First-principles data

VWO$_4$(010) surface (No. 65), slab thickness = 10.1 Å; LDA; workfunction: 5.7 eV
YCI (No. 12), nanosheet, 1 monolayer; optB88-vdW; workfunction: 4.4 eV
Mo (molybdenum) (No. 229), (110) surface, slab thickness = 17.6 Å; PBE; workfunction: 4.0 eV [lab value: work function = 4.95 eV ((110) face)]
VHf$_2$S$_4$Se$_2$ (No. 8), nanosheet, 2-layer stack; PBE+D3(BJ) (remark: doubtful); workfunction: 5.8 eV